Computed values

Q: What does PET-OMat-S (machine-learned potential) give for trigonal CoCu$_2$ (space group P$\bar{3}$m1)?
A: The C$_{44}$ is 50.82 GPa, the Poisson's ratio (Hill) is 0.325, the polycrystalline longitudinal sound velocity is 5.165 km/s, the transverse elastic wave velocity in the polycrystal is 2.631 km/s and the elastic Debye temperature θ$_D$ is 389.3 K.

Q: What does EAM (force field) give for TiW2TaCo8 (space group P3m1)?
A: The C$_{44}$ is 53.62 GPa, the Poisson's ratio (Hill) is 0.347, the polycrystalline longitudinal sound velocity is 5.021 km/s, the transverse elastic wave velocity in the polycrystal is 2.430 km/s and the elastic Debye temperature θ$_D$ is 346.5 K.

Q: What does MEAM (force field) give for tetragonal Co$_3$Ni$_4$ (space group I4/mmm)?
A: The C$_{44}$ is 112.0 GPa, the Poisson's ratio (Hill) is 0.302, the polycrystalline longitudinal sound velocity is 6.003 km/s, the transverse elastic wave velocity in the polycrystal is 3.200 km/s and the elastic Debye temperature θ$_D$ is 478.8 K.

Q: What does MACE-MPA-0+D3(BJ) (machine-learned potential) give for rhombohedral ordered Hg$_{0.6}$Zn$_{0.4}$S (space group R3m)?
A: The C$_{44}$ is 13.98 GPa, the Poisson's ratio (Hill) is 0.374, the polycrystalline longitudinal sound velocity is 3.616 km/s, the transverse elastic wave velocity in the polycrystal is 1.622 km/s and the elastic Debye temperature θ$_D$ is 190.8 K.

Task: estimate the MACE-MPA-0 (machine-learned potential) result for rhombohedral Sc$_3$Al$_2$Ga$_2$N$_7$ (space group R3m).
Answer: C$_{44}$ 100.5 GPa, Poisson's ratio (Hill) 0.278, polycrystalline longitudinal sound velocity 8.645 km/s, transverse elastic wave velocity in the polycrystal 4.795 km/s and elastic Debye temperature θ$_D$ 735.2 K

Q: What does SevenNet-l3i5 (machine-learned potential) give for rhombohedral W$_6$AgSe$_8$ (space group R$\bar{3}$)?
A: The C$_{44}$ is 21.87 GPa, the Poisson's ratio (Hill) is 0.357, the polycrystalline longitudinal sound velocity is 2.701 km/s, the transverse elastic wave velocity in the polycrystal is 1.273 km/s and the elastic Debye temperature θ$_D$ is 153.0 K.

Task: estimate the PET-OMat-S (machine-learned potential) result for Cu3BiSe4 (space group I-42m).
Answer: C$_{44}$ 16.16 GPa, Poisson's ratio (Hill) 0.405, polycrystalline longitudinal sound velocity 3.437 km/s, transverse elastic wave velocity in the polycrystal 1.375 km/s and elastic Debye temperature θ$_D$ 160.9 K

Q: What does SevenNet-0 (machine-learned potential) give for tetragonal MnRu$_2$PtNi$_4$ (space group P4/mmm)?
A: The C$_{44}$ is 91.64 GPa, the Poisson's ratio (Hill) is 0.350, the polycrystalline longitudinal sound velocity is 5.105 km/s, the transverse elastic wave velocity in the polycrystal is 2.454 km/s and the elastic Debye temperature θ$_D$ is 356.1 K.

Q: What does SevenNet-0 (machine-learned potential) give for trigonal NbWCo$_{10}$ (space group P312)?
A: The C$_{44}$ is 58.54 GPa, the Poisson's ratio (Hill) is 0.366, the polycrystalline longitudinal sound velocity is 5.444 km/s, the transverse elastic wave velocity in the polycrystal is 2.506 km/s and the elastic Debye temperature θ$_D$ is 370.4 K.

Task: estimate the MACE-MPA-0 (machine-learned potential) result for rhombohedral Ta$_7$Rh$_6$ (space group R$\bar{3}$m).
Answer: C$_{44}$ 47.29 GPa, Poisson's ratio (Hill) 0.350, polycrystalline longitudinal sound velocity 4.557 km/s, transverse elastic wave velocity in the polycrystal 2.188 km/s and elastic Debye temperature θ$_D$ 289.2 K

Task: estimate the SevenNet-0 (machine-learned potential) result for chromium aluminum carbide MAX phase.
Answer: C$_{44}$ 51.45 GPa, Poisson's ratio (Hill) 0.380, polycrystalline longitudinal sound velocity 6.728 km/s, transverse elastic wave velocity in the polycrystal 2.956 km/s and elastic Debye temperature θ$_D$ 444.8 K
In the lab, it shows a Poisson's ratio of 0.2, a longitudinal speed of sound of 7550 m/s (211 MAX phase), a transverse speed of sound of 4770 m/s (211 MAX phase) and a Debye temperature of 648 K (211 MAX phase, calorimetric).

Task: estimate the HSE result for hexagonal gadolinia (space group P6$_3$/mmc).
Answer: C$_{44}$ 59.56 GPa, highest spin magnetic moment among all atomic sites 6.952 Bohr magnetons, Poisson's ratio (Hill) 0.318, polycrystalline longitudinal sound velocity 5.302 km/s, transverse elastic wave velocity in the polycrystal 2.741 km/s and elastic Debye temperature θ$_D$ 362.3 K
In the lab, Gd2O3 (C2/m) shows a Debye temperature of 362 K (polycrystal, from elastic constants, sonic resonance). In the lab, Gd2O3 (cubic, Ia-3) shows a Poisson's ratio of 0.276 (293 K).

Q: What does PET-OMat-S (machine-learned potential) give for TaVSi (space group P-62m)?
A: The C$_{44}$ is 133.4 GPa, the Poisson's ratio (Hill) is 0.282, the polycrystalline longitudinal sound velocity is 5.789 km/s, the transverse elastic wave velocity in the polycrystal is 3.188 km/s and the elastic Debye temperature θ$_D$ is 431.3 K.

Task: estimate the MACE-MPA-0 (machine-learned potential) result for tetragonal SrHg$_4$Ge$_3$ (space group P4/mmm).
Answer: C$_{44}$ 7.78 GPa and Poisson's ratio (Hill) 0.425

Task: estimate the SevenNet-l3i5 (machine-learned potential) result for trigonal Zr$_3$TaIn$_2$C$_2$ (space group P3m1).
Answer: C$_{44}$ 49.96 GPa, Poisson's ratio (Hill) 0.307, polycrystalline longitudinal sound velocity 4.819 km/s, transverse elastic wave velocity in the polycrystal 2.545 km/s and elastic Debye temperature θ$_D$ 323.8 K

Q: What does SevenNet-0 (machine-learned potential) give for tetragonal Co$_4$Au$_5$ (space group I4/mmm)?
A: The C$_{44}$ is 44.03 GPa, the Poisson's ratio (Hill) is 0.396, the polycrystalline longitudinal sound velocity is 3.149 km/s, the transverse elastic wave velocity in the polycrystal is 1.307 km/s and the elastic Debye temperature θ$_D$ is 177.1 K.

Q: What does GFN1-xTB (tight binding) give for InAl4P4As (space group I-4) (on the lattice of GaAl4P4As)?
A: The C$_{44}$ is 42.05 GPa, the Poisson's ratio (Hill) is 0.315, the polycrystalline longitudinal sound velocity is 6.028 km/s, the transverse elastic wave velocity in the polycrystal is 3.135 km/s and the elastic Debye temperature θ$_D$ is 375.1 K.

Q: What does PET-OMat-S (machine-learned potential) give for hexagonal Ti$_2$CoAl$_3$ (space group P6$_3$/mmc)?
A: The C$_{44}$ is 99.17 GPa, the Poisson's ratio (Hill) is 0.217, the polycrystalline longitudinal sound velocity is 7.407 km/s, the transverse elastic wave velocity in the polycrystal is 4.453 km/s and the elastic Debye temperature θ$_D$ is 596.0 K.

Task: estimate the EAM (force field) result for tetragonal W$_3$Ni$_4$ (space group I4/mmm) (remark: doubtful: it relaxed to a cell whose proportions differ from the given one's by over 8%).
Answer: C$_{44}$ 109.9 GPa, Poisson's ratio (Hill) 0.312, polycrystalline longitudinal sound velocity 4.644 km/s, transverse elastic wave velocity in the polycrystal 2.426 km/s and elastic Debye temperature θ$_D$ 339.6 K

Task: estimate the SevenNet-0 (machine-learned potential) result for tetragonal RuWO$_4$ (space group I4$_1$md).
Answer: C$_{44}$ 56.45 GPa, Poisson's ratio (Hill) 0.384, polycrystalline longitudinal sound velocity 6.079 km/s, transverse elastic wave velocity in the polycrystal 2.638 km/s and elastic Debye temperature θ$_D$ 393.0 K

Q: What does SevenNet-0 (machine-learned potential) give for rhombohedral CoNiAl$_6$ (space group R3m)?
A: The C$_{44}$ is 27.64 GPa, the Poisson's ratio (Hill) is 0.348, the polycrystalline longitudinal sound velocity is 5.900 km/s, the transverse elastic wave velocity in the polycrystal is 2.849 km/s and the elastic Debye temperature θ$_D$ is 388.0 K.

Q: What does SevenNet-0+D3(BJ) (machine-learned potential) give for trigonal Sr$_2$ZnO$_3$ (space group P$\bar{3}$m1) (with the lattice vectors of Ca$_2$ZnO$_3$)?
A: The C$_{44}$ is 92.26 GPa, the Poisson's ratio (Hill) is 0.414, the polycrystalline longitudinal sound velocity is 6.497 km/s, the transverse elastic wave velocity in the polycrystal is 2.486 km/s and the elastic Debye temperature θ$_D$ is 363.8 K.

Q: What does Stillinger-Weber (force field) give for rhombohedral ordered Cd$_{0.25}$Zn$_{0.75}$Se$_{0.75}$Te$_{0.25}$ (space group R3m)?
A: The C$_{44}$ is 22.86 GPa, the Poisson's ratio (Hill) is 0.307, the polycrystalline longitudinal sound velocity is 4.367 km/s, the transverse elastic wave velocity in the polycrystal is 2.305 km/s and the elastic Debye temperature θ$_D$ is 261.2 K.

Q: What does GFN1-xTB (tight binding) give for trigonal In$_6$N$_5$As (space group P31m)?
A: The C$_{44}$ is 18.91 GPa, the Poisson's ratio (Hill) is 0.353, the empirically estimated Vickers hardness is 3.472 GPa, the polycrystalline longitudinal sound velocity is 4.019 km/s, the transverse elastic wave velocity in the polycrystal is 1.917 km/s and the elastic Debye temperature θ$_D$ is 243.0 K.

Task: estimate the PET-OMat-S (machine-learned potential) result for NbCoNi2Al4 (space group P4/mmm).
Answer: C$_{44}$ 100.1 GPa, Poisson's ratio (Hill) 0.299, polycrystalline longitudinal sound velocity 6.381 km/s, transverse elastic wave velocity in the polycrystal 3.417 km/s and elastic Debye temperature θ$_D$ 478.9 K

Task: estimate the SevenNet-0 (machine-learned potential) result for rhombohedral Ni$_2$CuIn$_4$ (space group R$\bar{3}$m).
Answer: C$_{44}$ 21.99 GPa, Poisson's ratio (Hill) 0.392, polycrystalline longitudinal sound velocity 3.574 km/s, transverse elastic wave velocity in the polycrystal 1.508 km/s and elastic Debye temperature θ$_D$ 190.2 K

Q: What does PET-OMat-S (machine-learned potential) give for tetragonal Cd$_5$Li$_4$ (space group I4/mmm)?
A: The C$_{44}$ is 24.29 GPa, the Poisson's ratio (Hill) is 0.350, the polycrystalline longitudinal sound velocity is 2.908 km/s, the transverse elastic wave velocity in the polycrystal is 1.398 km/s and the elastic Debye temperature θ$_D$ is 172.7 K.

Q: What does PET-OMat-S (machine-learned potential) give for tetragonal ordered BaMg$_2$Zn$_{0.5}$Cd$_{0.5}$Cu (space group P4mm)?
A: The C$_{44}$ is 19.11 GPa, the Poisson's ratio (Hill) is 0.329, the polycrystalline longitudinal sound velocity is 3.414 km/s, the transverse elastic wave velocity in the polycrystal is 1.725 km/s and the elastic Debye temperature θ$_D$ is 194.2 K.

Task: estimate the PET-OMat-S (machine-learned potential) result for hexagonal NaPdSb (space group P6$_3$/mmc).
Answer: C$_{44}$ 16.87 GPa, Poisson's ratio (Hill) 0.339, polycrystalline longitudinal sound velocity 3.739 km/s, transverse elastic wave velocity in the polycrystal 1.847 km/s and elastic Debye temperature θ$_D$ 226.1 K

Q: What does r²SCAN give for hexagonal TiZnAl (space group P6$_3$/mmc)?
A: The C$_{44}$ is 100.1 GPa, the Poisson's ratio (Hill) is 0.199, the polycrystalline longitudinal sound velocity is 6.871 km/s, the transverse elastic wave velocity in the polycrystal is 4.213 km/s and the elastic Debye temperature θ$_D$ is 557.7 K.

Q: What does PET-MAD-S 1.6 (machine-learned potential) give for tetragonal GaBSi$_4$Sb$_2$ (space group I$\bar{4}$)?
A: The C$_{44}$ is 65.27 GPa, the Poisson's ratio (Hill) is 0.240, the empirically estimated Vickers hardness is 7.628 GPa, the polycrystalline longitudinal sound velocity is 5.880 km/s, the transverse elastic wave velocity in the polycrystal is 3.439 km/s and the elastic Debye temperature θ$_D$ is 410.2 K.

Q: What does PET-OMat-S+D3(BJ) (machine-learned potential) give for Rb2CaMgAs2 (space group P-4m2)?
A: The C$_{44}$ is 9.63 GPa, the Poisson's ratio (Hill) is 0.254, the polycrystalline longitudinal sound velocity is 3.633 km/s, the transverse elastic wave velocity in the polycrystal is 2.086 km/s and the elastic Debye temperature θ$_D$ is 220.3 K.